LiO [No. 12], under uniaxial strain of -3.6% in the [010] direction by SCAN => calculated band gap 3.09 eV [measured: unstrained LiO (P63/mmc): optical gap 3.0 eV (powder, 295 K, UV/Vis diffuse reflectance)]
PbSiGe2 [No. 12], under uniaxial strain of +1% in the [010] direction by AM05 => calculated band gap 0.00 eV